DFT results

* TiPtGe (P4/nmm): DFT-PBEsol atomic volume 18.2 Å³ per atom
* Li2Ga2S3Te (C2): MACE-MPA-0 (machine-learned potential) atomic volume 22.8 Å³ per atom
* beta-GeS2 (P21/c): DFT (LDA) atomic volume 23.7 Å³ per atom [experiment: volume 25.78 Å³/atom (diffraction)]
* MnFe3Co3Pt (P4mm), -1% isotropic strain within the (001) plane: PET-OMat-S (machine-learned potential) (remark: not the ground state) atomic volume 12.1 Å³ per atom
* Pb2Ti2O5 (P4/mmm): DFT-PBEsol atomic volume 13.6 Å³ per atom
* NiTlSe (C2/m): r2SCAN+rVV10 atomic volume 21.5 Å³ per atom
* Cs4Cu2PBi (Amm2): MACE-MPA-0 (machine-learned potential) atomic volume 38.5 Å³ per atom
* Fe6ZnGe (P4/mmm): MACE-MPA-0 (machine-learned potential) atomic volume 12.2 Å³ per atom
* MgAgInSe2S (P1), P1 configuration, 50% heteroatomic pairs: DFT-r2SCAN atomic volume 26.2 Å³ per atom
* Al4GeO4 (Cmc2_1): DFT-r2SCAN atomic volume 15.5 Å³ per atom
* Rb3PoF (Pm-3m): PET-MAD-S 1.6 (machine-learned potential) atomic volume 34.7 Å³ per atom
* In7Te10 (R32), pressurized to 1.5 GPa: DFT-PBEsol atomic volume 33.2 Å³ per atom [experiment: In7Te10 (R32) at ambient pressure: volume 35.52 Å³/atom (diffraction)]